r²SCAN+D3(BJ) predicts that Nb₂Se [P4/nmm] (under biaxial strain of -2% in the (001) plane) has a lattice constant a of 3.314 Å, a c of 10.01 Å, a calculated density of 8.001 g/cm³, a mean nearest-neighbour distance of 2.688 Å, a minimum distance from Nb to its nearest neighbors of 2.632 Å and a longest Nb–X distance (X = first-shell neighbor) of 3.314 Å.

r2SCAN gives Ba4Ta2O9 [P63/m] a lattice constant a of 6.099 Å, a c of 16.53 Å, a calculated density of 6.581 g/cm³, a mean nearest-neighbour distance of 2.156 Å, a minimum distance from O to its nearest neighbors of 1.897 Å and a longest O–X distance (X = first-shell neighbor) of 2.153 Å. In the lab, it shows a = 6.189, c = 16.128 Å (diffraction).

PBEsol predicts that AlGaInSb₃ [Cm] has a lattice constant a of 5.539 Å, a lattice constant b of 5.544 Å, a c of 10.71 Å, a calculated density of 6.030 g/cm³ and a mean nearest-neighbour distance of 2.735 Å.

PBEsol gives NiMnSrGe₂ [C2] a lattice constant a of 5.772 Å, a lattice constant b of 16.92 Å, a c of 6.089 Å, a calculated density of 6.570 g/cm³, a mean nearest-neighbour distance of 2.523 Å and a conventional unit-cell parameter β of 117.9 °.

r2SCAN predicts that As3N5 [C2/c] (at 15 GPa) has a lattice constant a of 9.326 Å, a lattice constant b of 5.180 Å, a c of 8.888 Å, a calculated density of 5.196 g/cm³, a mean nearest-neighbour distance of 1.735 Å and a minimum distance from As to its nearest neighbors of 1.645 Å.

r2SCAN gives V₂TiHfGe₂ [I4mm] a lattice constant a of 3.650 Å, a c of 14.18 Å, a calculated density of 8.323 g/cm³ and a mean nearest-neighbour distance of 2.616 Å.

HSE06 gives TaNa₂CsSe₃O [Cm] (under 1 GPa pressure) a lattice constant a of 9.179 Å, a lattice constant b of 10.26 Å, a c of 5.926 Å, a calculated density of 4.525 g/cm³, a mean nearest-neighbour distance of 2.351 Å and a minimum distance from O to its nearest neighbors of 1.783 Å.

r2SCAN predicts that Ga₂CoHf [Cmcm] has a lattice constant a of 3.991 Å, a lattice constant b of 9.402 Å, a c of 6.351 Å, a calculated density of 10.51 g/cm³ and a mean nearest-neighbour distance of 2.467 Å.